{"formula": "triclinic C16H12N8Se2", "sg": "P-1, no. 2", "case": "at 4.5 GPa", "xc": "HSE06+D3", "volume [Å³ per atom]": 9}
{"formula": "Sr5PbTe6", "sg": "P-31m", "xc": "PBEsol", "shear modulus (Hill average) [GPa]": 19.88, "Young's modulus (Hill average) [GPa]": 50.47, "elastic constant C11 [GPa]": 54.72, "elastic constant C12 [GPa]": 27.00, "elastic constant C13 [GPa]": 23.63}
{"formula": "tetragonal EuHCl", "sg": "P4/nmm, no. 129", "case": "+1% uniaxial strain along [110]", "xc": "WC", "net moment [μB per atom]": 2.3}
{"formula": "tetragonal CsRbBrI", "sg": "P4/mmm, no. 123", "case": "-1% uniaxial strain along [100]", "xc": "PET-OMAD-S (machine-learned potential)", "lowest optical phonon at the zone centre (negative if imaginary) [cm⁻¹]": 24.65}
{"formula": "C22H17N", "sg": "C2", "case": "at 2 GPa", "xc": "TPSSh", "computed band gap [eV]": 3.5}
{"formula": "tetragonal TaAg2Al5", "sg": "I4/mmm, no. 139", "xc": "HSE06", "energy of formation [eV per atom]": -0.2}
{"formula": "monoclinic Cs2S5", "sg": "C2/m, no. 12", "measured": "Cs2S5 (P212121): volume 31.99 Å³/atom (diffraction)", "xc": "PBEsol", "volume [Å³ per atom]": 29}
{"formula": "tetragonal PtAlIn", "sg": "P4/nmm, no. 129", "xc": "rev-vdW-DF2", "density of states within about 0.2 eV of the Fermi level [states/eV per atom]": 0.389}
{"formula": "Al6P3AsSb2", "sg": "P3m1", "case": "on the lattice of Ga6P3AsSb2", "xc": "PET-MAD-S 1.6 (machine-learned potential)", "shear modulus (Hill average) [GPa]": 37.26, "Young's modulus (Hill average) [GPa]": 94.90, "elastic constant C11 [GPa]": 122.1, "elastic constant C12 [GPa]": 44.57, "elastic constant C13 [GPa]": 37.72, "elastic constant C33 [GPa]": 144.8}
{"formula": "tetragonal K2AgBr7", "sg": "I4/mmm, no. 139", "xc": "PBEsol", "energy of formation [eV per atom]": -0.9}
{"formula": "IrSi2", "sg": "Fm-3m", "xc": "LAK", "density of states within about 0.2 eV of the Fermi level [states/eV per atom]": 0.296, "mean Fermi velocity [10⁵ m/s]": 9.163}
{"formula": "tetragonal CdSc2O4", "sg": "P-42m, no. 111", "xc": "PBEsol", "elastic constant C13 [GPa]": 63.29, "elastic constant C33 [GPa]": 84.34, "elastic constant C44 [GPa]": 27.66, "Poisson's ratio (Hill average)": 0.369}
{"formula": "orthorhombic Ag6Au2In", "sg": "Immm, no. 71", "xc": "r²SCAN", "density of states within about 0.2 eV of the Fermi level [states/eV per atom]": 0.253}
{"formula": "cubic BaNi4InO7", "sg": "F-43m, no. 216", "case": "spins parallel", "xc": "LDA", "remark": "doubtful", "volume [Å³ per atom]": 12}
{"formula": "tetragonal BaAl4", "sg": "I4/mmm, no. 139", "case": "+1.5% biaxial strain in the (001) plane, other dimensions held", "xc": "PBEsol", "remark": "without LO-TO splitting", "top optical phonon [cm⁻¹]": 331}
{"formula": "tetragonal ZrPd5Ga", "sg": "P4/mmm, no. 123", "case": "-1% uniaxial strain along [001]", "xc": "r²SCAN", "mean transverse strain [%]": 0.379}
{"formula": "tetragonal MoNi2Ag", "sg": "P4/mmm, no. 123", "xc": "rMS-RPBEl", "density of states within about 0.2 eV of the Fermi level [states/eV per atom]": 0.687, "mean Fermi velocity [10⁵ m/s]": 4.349}
{"formula": "Ca2ScBiO6", "sg": "Fm-3m", "xc": "vdW-DF3-opt1", "volume [Å³ per atom]": 14}
{"formula": "monoclinic LiScTaCoCu2Al3", "sg": "Pm, no. 6", "xc": "BEEF-vdW", "energy of formation [eV per atom]": -0.2}
{"formula": "monoclinic C3H8ClNO4", "sg": "P21/c, no. 14", "case": "at 1 GPa", "measured": "C3H8ClNO4 (P21/c): a = 8.1, b = 8.269, c = 9.997 Å (single crystal, 293 K, single-crystal X-ray diffraction, on the paper's own axes)", "xc": "HSE06+D3", "lattice constant a [Å]": 7.968, "lattice constant b [Å]": 7.820, "lattice constant c [Å]": 9.529, "density [g/cm³]": 1.790, "mean distance to the nearest neighbour [Å]": 1.169, "shortest distance from N to its first shell of neighbours [Å]": 1.023}
{"formula": "Gd6CoTe2", "sg": "P-62m", "xc": "PBEsol", "lattice constant a [Å]": 8.321, "lattice constant c [Å]": 3.871, "density [g/cm³]": 8.999, "mean distance to the nearest neighbour [Å]": 2.992, "shortest distance from Co to its first shell of neighbours [Å]": 2.753, "longest distance from Co to its first shell of neighbours [Å]": 2.753}
{"formula": "orthorhombic MnFeCd", "sg": "Pnma, no. 62", "xc": "SevenNet-l3i5 (machine-learned potential)", "volume [Å³ per atom]": 16}
{"formula": "cubic perovskite CsPbCl3", "case": "+3% uniaxial strain along [110]", "xc": "LDA", "energy relative to the unstrained cell [meV/atom]": 1.546, "uniaxial stress, positive in tension [GPa]": 0.511}
{"formula": "β-CuCNS", "sg": "R3m, no. 160", "case": "+0.8% uniaxial strain along [11-20]", "measured": "unstrained CuCNS (Pbca): volume 16.53 Å³/atom (diffraction)", "xc": "PBEsol", "volume [Å³ per atom]": 17}
{"formula": "trigonal Cs3ClBr2", "sg": "P-3m1, no. 164", "xc": "SOGGA11-X", "computed smallest direct gap [eV]": 6.715}
{"formula": "CdZn5SSe5", "sg": "P3m1", "case": "-2.4% uniaxial strain along [11-20]", "xc": "r²SCAN", "computed band gap [eV]": 1.7}
{"formula": "orthorhombic Pd5Ni4", "sg": "Immm, no. 71", "case": "spins ferromagnetic", "xc": "r²SCAN", "density of states within about 0.4 eV of the Fermi level [states/eV per atom]": 0.917, "spin polarisation near the Fermi level [%]": -68.04, "largest spin moment on one atom [μB]": 1.010}
{"formula": "monoclinic La4CoRh5Sn4", "sg": "Pm, no. 6", "xc": "HSE06", "remark": "doubtful: the average over energy may be far from the value at the Fermi level itself, and can even change the other way", "density of states within about 0.4 eV of the Fermi level [states/eV per atom]": 0.509}
{"formula": "triclinic Al2TaNbO8", "sg": "P-1, no. 2", "xc": "PBEsol", "volume [Å³ per atom]": 10}
{"formula": "trigonal In2Ga2NAs3", "sg": "P3m1, no. 156", "xc": "r²SCAN", "reflectance at 589 nm [%]": 30.18, "refractive index at 589 nm": 3.356, "extinction coefficient at 589 nm": 0.503, "refractive index at 193 nm": 1.517, "extinction coefficient at 193 nm": 2.489}
{"formula": "orthorhombic HfPtGe", "sg": "Pnma, no. 62", "xc": "PET-MAD-S 1.6 (machine-learned potential)", "volume [Å³ per atom]": 17}
{"formula": "ordered In0.75Ga0.25Te", "case": "ultrathin sheet, +1.5% uniaxial strain along a shortest lattice vector", "xc": "PBEsol", "ionization potential [eV]": 5.4}